Simulation summary

Li$_2$AuBi (F$\bar{4}$3m, No. 216) (at p = 2.5 GPa) was studied in PBEsol, where its lattice constant a equals 6.599 Å, its density ρ equals 9.702 g cm⁻³, its mean nearest-neighbour distance equals 2.858 Å, its shortest Bi nearest-neighbour distance equals 2.858 Å, its maximum distance from Bi to its first-shell neighbors equals 2.858 Å and its volume strain ε$_V$ equals -3.979 %. In experiments on Li2AuBi (F-43m) at ambient pressure, a = 6.65 Å (diffraction).
RbVRe$_2$O$_8$ (P$\bar{3}$m1, No. 164) was studied in PBE+U, where its lattice constant a equals 5.857 Å and its unit-cell parameter c equals 7.742 Å.